Simulation summary

Formula; Space group; Case; Functional; Result; expt.
zinc oxide ZnO; No. 131; -; DFT-LDA; theoretical energy gap 0.00 eV; ZnO (hexagonal, P63mc): band gap = 3.3 eV
cadmium zinc selenide CdZnSe2; No. 115; (001) plane strained biaxially by +3%; AM05; hole eff. mass (directional harmonic avg.) 0.189 mₑ; -
titanium niobium sulfide TiNbS4; No. 115; -; MACE-MPA-0 (machine-learned potential); "Voigt–Reuss–Hill shear modulus 10.88 GPa; modulus of elasticity (Hill average) 31.56 GPa; C11 128.2 GPa; C12 116.5 GPa; C13 78.06 GPa; C33 147.1 GPa"; -
wurtzite ZnSe; No. 186; (0001) plane strained biaxially by +2%; GGA-PBEsol; theoretical direct gap Eg,dir 1.186 eV; unstrained ZnSe (wurtzite, P63mc): band gap = 2.8 eV (300 K, direct)
B20 RuSi; -; -; r²SCAN; lowest zone-center optical phonon frequency (negative if imaginary) 166.0 cm^-1; -
Ag3SCl; R3; -; GGA-PBEsol; average electron effective mass 0.24 mₑ; -
stannite Cu2ZnGeS4; I-42m; -; GGA-PBEsol; "calculated density 4.460 g cm⁻³; mean nearest-neighbor separation 2.273 Å; a-axis lattice constant 5.266 Å; lattice parameter c 10.56 Å; ⟨d⟩ from the Ge site to its 4 NNs 2.269 Å"; density = 4.354 g/cm³ (stannite, 300 K, X-ray), a = 5.342, c = 10.513 Å (stannite, 300 K)
Mg2Sn2GeO8; No. 12; -; r²SCAN; volume 12.4 Å^3/atom; -
Rb3Bi intermetallic; No. 225; at 2 GPa; GW (G₀W₀@PBE); theoretical energy gap 1.15 eV; -
ZrSi; Cmmm; -; r²SCAN; lowest zone-center optical phonon frequency (negative if imaginary) 115.5 cm^-1; -
Y4AgHg2In intermetallic; No. 166; sheared by +2.25% between the [0001] and [11-20] axes; r²SCAN; "mean nearest-neighbor separation 3.146 Å; shortest Ag–neighbor distance in the first coordination shell 3.144 Å; first-shell Ag bond distance (max.) 3.205 Å"; -
scandium silver titanium nitride Sc2AgTiN4; No. 187; (0001) plane strained biaxially by -1.5%; PET-OMAD-S (machine-learned potential); volume 12.5 Å^3/atom; -
Au3Cu3Sn5Bi; P3m1; +0.8% biaxial strain in the (0001) plane; GGA-PBEsol; volume 21.1 Å^3/atom; -
PbCdGeTe4; No. 82; -; GLLB-SC; hole eff. mass (directional harmonic avg.) 0.552 mₑ; -
NbSSe; No. 156; -; GFN1-xTB (tight binding); volume 16.3 Å^3/atom; -
L12 ScAl3; Pm-3m; +1.5% biaxial strain in the (001) plane; PET-OMat-S (machine-learned potential); "E_strain 4.290 meV atom⁻¹; ⟨σ∥⟩ (tension positive) 2.585 GPa"; -
B4SbP3; No. 215; (110) plane strained biaxially by +1%; GFN1-xTB (tight binding); theoretical energy gap 1.50 eV; -
Sr4As2O; I4/mmm; +1.5% uniaxial strain along [110]; GGA-PBEsol; average strain perpendicular to the loading direction -0.358 %; -
BaSnZr2O6; P4/mmm; on the lattice of BaSnTi2O6; GGA-PBEsol; "mean nearest-neighbor separation 2.127 Å; ⟨d⟩ from the Zr site to its 6 NNs 1.970 Å"; -
tin germanide SnGe3; No. 164; -; GGA-PBE; volume 27.1 Å^3/atom; -
Hg4SSeTe2; No. 160; -; MACE-MPA-0 (machine-learned potential); formation energy per atom -0.16 eV atom⁻¹; -
GeBi4Te7; No. 164; (0001) plane strained biaxially by -3%; HSE03; theoretical energy gap 0.72 eV; unstrained GeBi4Te7 (layered, alternating Bi2Te3 quintuple and GeBi2Te4 septuple layers, PbBi4Te7 type, P-3m1): band gap = 0.17 eV (single crystal, 23 K, ARPES)
Pb2TiZrO6; P4mm; -; vdW-DF-C09; formation energy per atom -2.68 eV atom⁻¹; -
Hf3TiO8; P2/m; at 1.5 GPa; r²SCAN; "a-axis lattice constant 4.743 Å; lattice constant b 3.153 Å; lattice parameter c 9.494 Å; calculated density 8.320 g cm⁻³; mean nearest-neighbor separation 2.025 Å; shortest Hf–neighbor distance in the first coordination shell 2.060 Å"; -